Au1 Br3 Cs4 (Cmmm, no. 65) was studied in PET-OMAD-S (machine-learned potential), where its lowest optical phonon at the zone centre (negative if imaginary) equals 22.91 cm⁻¹.
F6 Lu1 Rh1 (R-3, no. 148) was studied in WC (remark: doubtful), where its electron effective mass equals 1.72 m_e.
Within PET-OMAD-S (machine-learned potential), Ba3Y (Pmm2) is found to have a formation energy of 0.17 eV/atom.
I1 N3 Rb2 (P4/mbm, no. 127) was studied in DFT-HSE06, where its formation energy equals -0.62 eV/atom.
Within rev-vdW-DF2, SnGe5S2Te4 (Cm) is found to have a calculated band gap of 0.43 eV.
Li1 O1 (P-6m2, no. 187) was studied in DFT-HSE06, where its lattice constant a equals 3.101 Å, its lattice constant c equals 3.942 Å, its density equals 2.320 g/cm³, its mean distance to the nearest neighbour equals 1.779 Å, its shortest distance from Li to its first shell of neighbours equals 1.942 Å and its longest distance from Li to its first shell of neighbours equals 2.166 Å. Measurements on Li1 O1 (P63/mmc) find a density of 2.297 g/cm³.
Within SCAN, Mo3 Ta1 V4 (P4/mmm, no. 123) is found to have a density of states within about 0.2 eV of the Fermi level of 1.028 states/eV per atom.
CaMgBiCl (R-3m) was studied in vdW-DF3-opt1, where its lowest optical phonon at the zone centre (negative if imaginary) equals 48.19 cm⁻¹.
Within SG4, In1 Ni1 Ti1 (P-62m, no. 189) is found to have a density of states within about 0.4 eV of the Fermi level of 0.736 states/eV per atom.
Within DFT-HSE06, Ru1 Si2 Ti2 (Immm, no. 71) is found to have a volume of 14.5 Å³/atom.
Within DFT-HSE06, Li3NbO4 (I4/mmm) (at 3 GPa) is found to have a calculated band gap of 2.66 eV.
Within DFT-PBEsol, In2SnSTe2 (P3m1) (remark: without LO-TO splitting) is found to have a highest zone-center phonon of 161 cm-1.
Within DFT-PBEsol, ordered AlAs0.8Sb0.2 (I-4m2, no. 119) is found to have a formation energy of -0.35 eV/atom.
V3Pb (Pm-3n) (on the lattice of V3Pt) was studied in DFT-PBEsol, where its density of states within about 0.2 eV of the Fermi level equals 1.298 states/eV per atom.
Be3 S2 Se2 Zn1 (R3m, no. 160) was studied in DFT-PBEsol, where its hole mass (harmonic mean over directions) equals 0.428 m_e, its shear modulus (Hill average) equals 47.65 GPa, its Young's modulus (Hill average) equals 119.6 GPa, its elastic constant C11 equals 147.6 GPa and its elastic constant C12 equals 46.86 GPa.
Ag1 Cu3 (I4/mmm, no. 139) was studied in optB86b-vdW, where its volume equals 13.1 Å³/atom.
Within DFT-r2SCAN, wurtzite MgTe (P6_3mc, no. 186) is found to have a lattice constant a of 4.577 Å, a lattice constant c of 7.456 Å, a density of 3.730 g/cm³, a mean distance to the nearest neighbour of 2.799 Å, a shortest distance from Te to its first shell of neighbours of 2.799 Å and a longest distance from Te to its first shell of neighbours of 2.805 Å. As measured, it has a = 4.54, c = 7.395 Å and a density of 3.85 g/cm³ (wurtzite).
ordered Sc0.75In0.25N (Pmmm, no. 47) (+2.4% equibiaxial strain in (010)) was studied in DFT-PBEsol (remark: without LO-TO splitting), where its highest zone-center phonon equals 570 cm-1.
Ag1 Au1 Na2 Se2 (P-6m2, no. 187) was studied in WC, where its formation energy equals -0.55 eV/atom.
As1 Ca1 Cd1 H1 (P6_3mc, no. 186) (+0.5% uniaxial deformation along [11-20]) was studied in r²SCAN+D3(BJ), where its volume equals 19.8 Å³/atom.
Within DFT-r2SCAN, Mg1 S1 (P4_2/mnm, no. 136) (+2% equibiaxial strain in (110)) is found to have a lattice constant a of 6.812 Å, a lattice constant c of 4.141 Å, a density of 1.950 g/cm³, a mean distance to the nearest neighbour of 2.450 Å, a shortest distance from S to its first shell of neighbours of 2.440 Å and a longest distance from S to its first shell of neighbours of 2.482 Å. In experiments on unstrained Mg1 S1 (NaCl type, Fm-3m), the density is 2.66 g/cm³.
Within DFT-PBEsol, Bi1 Cs1 Li4 Rb1 Sb1 (Pmm2, no. 25) (pressurized to 8 GPa) is found to have a volume of 23.1 Å³/atom.
Ag1 Mo1 Ni2 (I4/mmm, no. 139) was studied in DFT-r2SCAN, where its formation energy equals 0.33 eV/atom.
L12 Mn3Ge (-1% equibiaxial strain in (001)) was studied in DFT-HSE06 (remark: doubtful; without LO-TO splitting), where its highest zone-center phonon equals 229 cm-1.